Calculated properties

dichlorodioxomolybdenum(VI) (MoO$_2$Cl$_2$) (Fmm2, orthorhombic) was studied in r²SCAN+rVV10, where its theoretical density equals 3.17 g/cc, its energy above the lowest-energy combination of other phases equals -36 meV per atom and its atomisation energy per atom equals 4.52 eV/atom. In experiments on MoO2Cl2 (phase not stated), the density is 3.31 g/cm³ (290 K).
Within r²SCAN, from the Fermi surface, ScIr2B2 (P31) is found to have a directionally averaged Drude plasma energy of 1.87 eV.
AuMg$_6$Sb$_2$ (P6$_3$/mcm, hexagonal) was studied in r²SCAN, from the optical spectrum, where its intraband plasma frequency equals 6.95 eV.
RhCa$_3$N$_3$ (P6$_3$/m, hexagonal) was studied in r²SCAN, where its atomic volume equals 16.2 Å³/atom.
Within HSE06, HgNaPO$_4$ (Cmcm, orthorhombic) is found to have a calculated E$_g$^dir of 3.51 eV.
Within HSE06, wurtzite copper monoiodide (P6$_3$mc, hexagonal) is found to have a calculated E$_g$^dir of 2.64 eV and a theoretical density of 5.59 g/cc. Experiment gives CuI (F-43m) a band gap of 3.12 eV. Experiment gives CuI (marshite, F-43m) a density of 5.68 g/cm³ (measured specific gravity).
La$_2$Ge$_2$I (P6$_3$/mmc, hexagonal) was studied in r²SCAN+rVV10, where its formation energy from the elements equals -1.07 eV/atom.
Within LDA, Ni$_{16}$Mg$_6$P$_7$ (Fm$\bar{3}$m, cubic) (compare: mixture) is found to have a V$_0$ (LDA) of 11.31 Å³/atom and a LDA formation energy of -0.624 eV/atom.
Within r²SCAN, lead tetraborate (PbB$_4$O$_7$) (Pmn2$_1$, orthorhombic) is found to have a hole effective mass in the heaviest direction of 2.46 m0, an energy separation to the next band at the valence band maximum of 0.40 eV, a closest approach in energy of the next band to the lowest conduction band in the vicinity of the CBM of 0.79 eV, a closest approach in energy of the top valence band to the next lower band around the VBM of 0.19 eV, an energy separation between the CBM and the opposite-spin conduction band edge of 0.00 eV and a magnitude of the exchange splitting of the valence band edge of 0.00 eV.
LaZn3P3 (P63/mmc) was studied in HSE06, where its calculated band gap E$_g$ equals 0.64 eV. Experimentally, it has a band gap of 0.4 eV (hexagonal ScAl3C3-type, powder, UV-Vis diffuse reflectance).
Sn$_2$CuBa (Cmcm, orthorhombic) was studied in r²SCAN, where its solar absorptivity of a planar surface equals 47 %, its plasmonic FOM (−Re ε/Im ε) at 300 nm equals 0.26, its reflectance at 300 nm equals 46 %, its light transmittance τ$_v$ of a layer of thickness 10 nm under daylight illumination equals 32 %, its polarization-dependent reflectance difference (300 nm) equals 8 points and its intermediate principal plasma energy normalized to the largest equals 0.96.
Within HSE06, ScCuTe$_2$ (Fd$\bar{3}$m, cubic) is found to have a calculated band gap E$_g$ of 0.00 eV.
BeNi$_2$Si$_2$ (P$\bar{3}$m1, trigonal) (pair: Be Si) was studied in PET-OMATPES, in a cluster expansion on structures that the potential relaxed and DFT didn't (remark: or higher), where its temperature at which the structure becomes fully disordered in a cluster expansion trained on machine-learning potential energies equals 4000 K.
PtTeSe (P$\bar{3}$m1, trigonal) was studied in r²SCAN, where its line resistivity at 8 nm linewidth and 300 K (square cross-section, r2SCAN) equals 166.7 μΩ cm.
Within r²SCAN, CsLi3Cl4 (I-4m2) (remark: without LO-TO splitting) is found to have a highest Γ-point phonon frequency of 405 cm^-1.
CuBaF$_4$ (Cmc2$_1$, orthorhombic) was studied in r²SCAN+rVV10, where its maximum local magnetic moment equals 0.74 μ_B, its saturation magnetic polarisation J$_s$ equals 0.00 T and its energy advantage of parallel spin alignment over the best alternative arrangement equals -34 meV per magnetic atom.
Within r²SCAN, PtLaN (P4/mmm, tetragonal) is found to have a formation energy from the elements of -1.06 eV/atom.
ZrAl$_3$MgN$_5$ (R3m, rhombohedral) was studied in r²SCAN, where its total magnetic moment per atom equals 0.00 μ_B/atom.
WScC$_2$ (R$\bar{3}$m, rhombohedral) was studied in r²SCAN, where its atomic volume equals 11.1 Å³/atom.
Within DD-RSH-CAM with spin-orbit coupling, bismoclite (bismuth(III) oxychloride) (P4/nmm, tetragonal) is found to have a calculated band gap E$_g$ of 3.91 eV. As measured, it has a band gap of 3.4 eV (matlockite (PbFCl type), approximate).
Cs$_3$RbO$_4$ (Pmm2, orthorhombic) was studied in DD-r²SCANH with spin-orbit coupling, where its calculated band gap E$_g$ equals 4.93 eV.
LaBaTlF$_6$ (I4mm, tetragonal) was studied in PBEsol, of the electrons alone, where its real part of the refractive index equals 1.652 and its birefringence magnitude equals 0.022.
TiThO$_4$ (I4$_1$/a, tetragonal) was studied in PBEsol, harmonic, where its lowest non-acoustic phonon frequency at Γ using the PBEsol functional (negative values denote imaginary modes) equals 112 cm^-1, its PBEsol wavenumber of the highest mode at q = 0 with no LO-TO correction equals 740 cm^-1, its lowest phonon frequency at cell-doubling q-points (PBEsol, negative if imaginary) equals 50 cm^-1, its GGA-PBEsol frequency of the leading phonon instability (negative, 0 if absent) equals 0 cm^-1, its PBEsol highest phonon frequency ω$_{max}$ equals 796 cm^-1 and its average phonon frequency (PBEsol) equals 340 cm^-1.
Lu2Si2O7 (C2/m) was studied in r²SCAN, where its atomic volume equals 12.5 Å³/atom. In experiments on it, the volume is 12.51 Å³/atom (293 K, diffraction).